DFT results

[PBEsol] CaAl2Si2-type Cd2BaAs2: bulk modulus B = 51 GPa
[PBEsol] zinc-blende BeSe in F-43m, +2.4% uniaxial strain along [110]: bulk modulus B = 76 GPa; vs experiment: unstrained BeSe (zincblende, F-43m): bulk modulus 92 GPa
[PET-OMAD-S (machine-learned potential)] SnPbS2 in R-3m, rhombohedral: bulk modulus B = 54 GPa
[PBEsol] SiC (silicon carbide) in P3m1, trigonal: bulk modulus B = 206 GPa; vs experiment: SiC (phase not stated): bulk modulus 224 GPa
[r²SCAN] MoTaN2 in P-6m2, hexagonal: bulk modulus B = 357 GPa
[PBEsol] rock-salt lanthanum monoselenide in Fm-3m, cubic: bulk modulus B = 78 GPa; vs experiment: bulk modulus 74 GPa (powder, synchrotron X-ray diffraction in a diamond anvil cell)
[PET-MAD-S 1.6 (machine-learned potential)] MgGeN2 in R3m: bulk modulus B = 136 GPa
[PBEsol] cubic Laves phase W2Zr: bulk modulus B = 228 GPa
[PBEsol] AlB2P2As in I-4m2, tetragonal: bulk modulus B = 124 GPa
[PBE] B1 calcium selenide: bulk modulus B = 48 GPa; vs experiment: bulk modulus 51 GPa (equation of state)
[PBEsol] chalcopyrite copper gallium sulfide in I-42d, tetragonal: bulk modulus B = 88 GPa; vs experiment: bulk modulus 97 GPa (chalcopyrite)
[PET-MAD-S 1.6 (machine-learned potential)] OsZr in Pm-3m, cubic: bulk modulus B = 174 GPa